formula  symmetry  system  theory  remark  top zone-centre optical mode [1/cm]  experiment
zirconium titanate  Pmma  -1.5% biaxial strain parallel to (001)  DFT-r2SCAN  without LO-TO splitting  707  unstrained ZrTiO4 (zirconium titanate, Zr/Ti disordered, Pbcn): highest zone-centre phonon = 790 cm⁻¹ (powder, Raman spectroscopy)
InSb  F-43m  on the lattice of GaSb  DFT (LDA)  without LO-TO splitting  235  unstrained InSb (zinc blende, F-43m): highest zone-centre phonon = 180 cm⁻¹ (Raman spectroscopy)
TiAgAl2  P4/mmm  at a pressure of 1.5 GPa  EAM (force field)  doubtful: it relaxed to a cell whose proportions differ from the given one's by over 8%; without LO-TO splitting  284  -
tin difluoride  P4_12_12  -  DFT (LDA)  without LO-TO splitting  401  -
KNbH3  Pm-3m  +1% biaxial strain in the (111) plane  PET-OMAD-S (machine-learned potential)  without LO-TO splitting  1373  -
ZrGeN2  P4/mmm  -  MACE-MPA-0 (machine-learned potential)  without LO-TO splitting  338  -
CaC2-type lanthanum carbide  -  -  PET-OMat-S (machine-learned potential)  without LO-TO splitting  1646  -
Li2TaSbO6  P4/m  -  PET-OMat-S (machine-learned potential)  without LO-TO splitting  842  -
chalcopyrite copper gallium ditelluride  I-42d  -1.6% biaxial strain parallel to (001)  DFT-PBE  without LO-TO splitting  200  -
ZrPtGe  F-43m  -  DFT-PBE  without LO-TO splitting  203  -
B3 aluminum monophosphide  -  -  DFT-PBEsol  without LO-TO splitting  436  zone-centre TO phonon = 54.6 meV (300 K)
Ti4RuNi3Si4  Pm  -  MACE-MPA-0 (machine-learned potential)  without LO-TO splitting  379  -
fluorite-type lanthanum dihydride  -  uniaxial [001] strain of +1.5%  PBE+D3(BJ)  without LO-TO splitting  967  -
SnMoSe4  P-6m2  -  PBE+D3(BJ)  without LO-TO splitting  315  -
GeSb2S4  -  freestanding sheet  DFT-PBE  without LO-TO splitting  283  -
Al3AsSb2  I-4m2  -  PET-OMat-S (machine-learned potential)  without LO-TO splitting  343  -
TiAlN2  P-4m2  -  PET-MAD-S 1.6 (machine-learned potential)  without LO-TO splitting  717  -
Zn2SSe  R3m  -  DFT-PBE  without LO-TO splitting  285  -
W2Mo3  Fmmm  -  DFT-r2SCAN  without LO-TO splitting  255  -
MoWO5  Pmc2_1  -  PET-OMat-S (machine-learned potential)  doubtful: it relaxed to a cell whose proportions differ from the given one's by over 8%; without LO-TO splitting  718  -
SnCSi6  P-42m  -  DFT-PBE  without LO-TO splitting  551  -
SnGe2S3  P-3m1  -  SevenNet-l3i5 (machine-learned potential)  without LO-TO splitting  256  -
LuGaO3  P6_3/mmc  -  DFT-PBEsol  without LO-TO splitting  701  -
L10 NiFe  P4/mmm  -  PET-OMat-S (machine-learned potential)  without LO-TO splitting  284  -
CdMg3SeTe3  Pmm2  -  MACE-MPA-0 (machine-learned potential)  without LO-TO splitting  253  -
Ge3Si  P-6m2  +3% uniaxial strain along [0001]  PET-OMAD-S (machine-learned potential)  without LO-TO splitting  383  -
In2PAs  P-4m2  +2% biaxial strain parallel to (100)  DFT (LDA)  without LO-TO splitting  293  -
HfZr4O10  I4/m  +0.5% biaxial strain in the (100) plane  DFT-PBE  without LO-TO splitting  634  -
germanium carbide  R-3m  same cell size and shape as SiC  DFT (LDA)  without LO-TO splitting  1060  -
rock-salt calcium monosulfide  -  uniaxial [001] strain of +2%  DFT-PBE  without LO-TO splitting  222  unstrained CaS (Fm-3m): highest zone-centre phonon = 229 cm⁻¹ (single crystal, infrared reflection)
Mg2ScNbO6  Pmm2  -  SevenNet-0 (machine-learned potential)  without LO-TO splitting  857  -
strontium digallide  P6/mmm  uniaxial [1-100] strain of -4.5%  rev-vdW-DF2  without LO-TO splitting  245  -